r²SCAN gives the (1 0 0) surface plane of NiSi2 (I4/mcm) (t_film = 11.0 Å) a density of states within about 0.2 eV of the Fermi level of 0.286 states/eV per atom.

LDA predicts that the (0 0 1) surface plane of pyrite PdSe2 (t_film = 9.5 Å) (remark: doubtful) has a density of states within about 0.2 eV of the Fermi level of 0.446 states/eV per atom.

PBEsol predicts that a 2D form of NbWS2Se2 (Cm) (thickness of 4 layers) has a density of states within about 0.2 eV of the Fermi level of 0.523 states/eV per atom.

PBEsol gives the (0 0 1) surface plane of fcc Cu (t_film = 10.7 Å) (remark: doubtful) a density of states within about 0.2 eV of the Fermi level of 0.333 states/eV per atom.

LDA predicts that WMo2C3 (P-6m2) has a density of states within about 0.2 eV of the Fermi level of 0.190 states/eV per atom.

vdW-DF-C09 predicts that the (11-20) surface plane of hexagonal MoP (t_film = 9.6 Å) has a density of states within about 0.2 eV of the Fermi level of 0.898 states/eV per atom.

r²SCAN gives the (010) surface of PtNiGeSi (P21/m) (3.6 Å film) (remark: doubtful) a density of states within about 0.2 eV of the Fermi level of 0.326 states/eV per atom.

PBEsol predicts that a (001) slab of TiSi2 (film thickness ~7 Å) has a density of states within about 0.2 eV of the Fermi level of 0.457 states/eV per atom.

PBEsol gives the (11-20) surface plane of CoPt2NiSi2 (R3m) (t_film = 5.7 Å) a density of states within about 0.2 eV of the Fermi level of 0.773 states/eV per atom, a spin polarisation near the Fermi level of -19.83 % and a largest spin moment on one atom of 1.022 μB.

PBE gives the (1 0 0) surface plane of D023-ZrGa3 (t_film = 10.0 Å) a density of states within about 0.2 eV of the Fermi level of 0.404 states/eV per atom.

PBE gives the (10-10) surface plane of hexagonal FeTe (t_film = 7.1 Å) a density of states within about 0.2 eV of the Fermi level of 1.295 states/eV per atom, a spin polarisation near the Fermi level of -36.41 % and a largest spin moment on one atom of 2.209 μB.

PBEsol predicts that a (001) slab of K (thickness ≈ 8 Å, Cs substituted for the outermost K) (remark: doubtful) has a density of states within about 0.2 eV of the Fermi level of 1.156 states/eV per atom.

PBE predicts that a (110) slab of CoAl (thickness ≈ 8 Å, Ti substituted for the outermost Al) has a density of states within about 0.2 eV of the Fermi level of 0.898 states/eV per atom.

r²SCAN predicts that the (1 0 0) surface plane of TiVO4 (P-42_1m) (t_film = 6.8 Å) (remark: doubtful) has a density of states within about 0.2 eV of the Fermi level of 0.216 states/eV per atom and a spin polarisation near the Fermi level of 99.10 %.

LDA predicts that the (1 1 0) surface plane of LiAg2Ge (Fm-3m) (t_film = 9.1 Å) has a density of states within about 0.2 eV of the Fermi level of 0.337 states/eV per atom.

PBEsol predicts that a (100) film of Na3Sn (about 10 Å thick, with La for the outermost Na) has a density of states within about 0.2 eV of the Fermi level of 0.950 states/eV per atom.

PBE predicts that the (0 0 1) surface plane of rutile VO2 (P4_2/mnm) (t_film = 7.1 Å) has a density of states within about 0.2 eV of the Fermi level of 0.450 states/eV per atom, a spin polarisation near the Fermi level of 96.40 % and a largest spin moment on one atom of 0.994 μB.

PBE gives the (010) surface of TiNbSi4 (Amm2) (7.0 Å film) a density of states within about 0.2 eV of the Fermi level of 0.500 states/eV per atom.

LDA gives the (1 1 0) surface plane of CsCl-type RuAl (t_film = 4.2 Å) (remark: doubtful) a density of states within about 0.2 eV of the Fermi level of 1.568 states/eV per atom.

LDA gives a 2D form of TaMoSe4 (Cm) (thickness of 4 layers) a density of states within about 0.2 eV of the Fermi level of 0.569 states/eV per atom.

PBE gives the (1 0 0) surface plane of TiNbO4 (Cmmm) (t_film = 10.0 Å) a density of states within about 0.2 eV of the Fermi level of 0.451 states/eV per atom.

PBEsol gives NiCu5 (P2/m) a density of states within about 0.2 eV of the Fermi level of 0.448 states/eV per atom.

PBEsol gives a (001) slab of AuGa (thickness ≈ 9 Å, La substituted for the outermost Ga) (remark: doubtful) a density of states within about 0.2 eV of the Fermi level of 0.521 states/eV per atom.

PBEsol gives La2Co2O3Se2 (I4/mmm) (remark: not the ground state) a density of states within about 0.2 eV of the Fermi level of 0.552 states/eV per atom, a spin polarisation near the Fermi level of -26.66 % and a largest spin moment on one atom of 2.159 μB. In experiments on it, the ordered moment is 3.29 μB (for Co, neutron powder diffraction).